First-principles data

crystal  space group  case  method  remark  result  experiment
Cd3MgS2Te2  Pmm2  +1.6% biaxial strain in the (100) plane, other dimensions held  DFT-HSE06  -  computed band gap E_g 1.64 eV  -
V2MoGe2  P4/mbm  -  DFT-HSE06  -  min. optical phonon freq. at Γ (imag. as negative) 50.78 cm-1  -
Mn2RuZnC  P4/mmm  -  SCAN  not the ground state  density of electronic states g(E) within roughly 0.2 eV on either side of the Fermi level 0.405 states/eV per atom; spin polarization near E_F -27.45 %; max. atomic spin moment m_s 3.386 Bohr magnetons  -
Au2Ag3  Immm  -  DFT-PBEsol  -  formation energy -0.06 eV/atom  -
GaSe  F-43m  -  DFT (LDA)  -  volume 27.1 Å³/atom  GaSe (P63/mmc): volume 24.24 Å³/atom (diffraction)
V4MoIr5  P4/mmm  -  DFT-r2SCAN  -  volume 13.9 Å³/atom  -
scheelite-type YVO4  I41/a  -  revTPSS  -  harmonic mean of the directional hole effective masses 2.248 m_0  -
Nb4Mo2Si3Ge  Immm  -  PET-OMat-S (machine-learned potential)  -  G_Hill 104.4 GPa; Hill-averaged Young's modulus 265.5 GPa; frequency of the highest optical mode at Γ in the computed cell 458.5 cm-1; energy difference ΔE with respect to the Amm2 ordered configuration -1.118 meV atom⁻¹; ν_VRH 0.272; longitudinal sound velocity v_l (polycrystalline) 6.632 km/s  -
ZrSnSe2S2  P-4  under biaxial strain of +1.6% in the (110) plane  DFT-r2SCAN  -  average electron effective mass 0.64 m_0  -
MgZn5SiO8  Immm  -  r2SCAN+D3(BJ)  doubtful: it includes the strain energy of another functional's geometry  formation energy -2.07 eV/atom  -
Ti2Cr2C3  R-3m  -  DFT-r2SCAN  -  computed band gap E_g 0.00 eV  -
Ni2Cu  P-3m1  +0.75% biaxial strain in the (0001) plane  revTPSS  -  volume 10.7 Å³/atom  -
Cs2SrTe2O8  R-3m  -  DFT-HSE06  -  computed minimum direct band gap 4.802 eV  -
orthorhombic La2CuO4  -  -  vdW-DF  -  density of electronic states g(E) within roughly 0.4 eV on either side of the Fermi level 0.158 states/eV per atom  -
Na2CN2  C2/m  under biaxial strain of -1% in the (001) plane  DFT-r2SCAN  -  harmonic mean of the directional hole effective masses 2.299 m_0; E_strained − E_unstrained 0.573 meV atom⁻¹; average in-plane stress (tensile positive) -0.851 GPa  -
Pb3SnSe2Te2  P4mm  -  DFT-PBEsol  doubtful: the gap is so narrow that the bands may be crossed or inverted  computed minimum direct band gap 0.026 eV  -
Mn23C6  Fm-3m  at p = 1.5 GPa  SevenNet-l3i5 (machine-learned potential)  -  G_Hill 84.68 GPa; Hill-averaged Young's modulus 229.2 GPa; C11 373.5 GPa; C12 203.8 GPa; C44 84.57 GPa; ν_VRH 0.353  -
Sb6AlN3As4  R3m  -  DFT-r2SCAN  doubtful: it includes the strain energy of another functional's geometry  formation energy 0.29 eV/atom  -
CeCuHf2N4  Cmcm  +2.4% equibiaxial strain in (001), other strain components zero  DFT-r2SCAN  doubtful: the cell isn't fully relaxed  density of electronic states g(E) within roughly 0.4 eV on either side of the Fermi level 0.375 states/eV per atom; spin polarization near E_F 78.19 %; max. atomic spin moment m_s 0.710 Bohr magnetons; E_strained − E_unstrained 22.95 meV atom⁻¹; average in-plane stress (tensile positive) 10.99 GPa  -
Au5NiBi  P4/mmm  -  DFT-r2SCAN  -  bulk modulus 114 GPa  -
A15 V3Pd  Pm-3n  shear strain of +1.12% between the [001] and [110] directions  DFT-HSE06  -  density of electronic states g(E) within roughly 0.2 eV on either side of the Fermi level 1.129 states/eV per atom; E_strained − E_unstrained 0.411 meV atom⁻¹; shear stress 0.878 GPa  -
CrPt6Pb  P4/mmm  -  DFT (LDA)  -  density of electronic states g(E) within roughly 0.2 eV on either side of the Fermi level 1.112 states/eV per atom; spin polarization near E_F 57.74 %; max. atomic spin moment m_s 2.421 Bohr magnetons; magnetocrystalline anisotropy K per atom (K > 0 for an easy axis) 0.387 meV atom⁻¹; magneto-crystalline anisotropy energy (MAE) per volume (positive values favour an easy axis) 3.965 MJ/m³; local orbital moment on the most magnetic species 0.221 Bohr magnetons  -
PdCo3SiGe3  Cm  under biaxial strain of -2.4% in the (100) plane  DFT-r2SCAN  -  a-axis lattice constant 11.94 angstrom; unit-cell parameter b 3.504 angstrom; c-axis lattice parameter 5.301 angstrom; mass density 8.323 g cm⁻³; average nearest-neighbor distance 2.304 angstrom; minimum distance from Co to its nearest neighbors 2.207 angstrom  -
La2Pd  R-3m  -  DFT (LDA)  -  computed band gap E_g 0.00 eV  -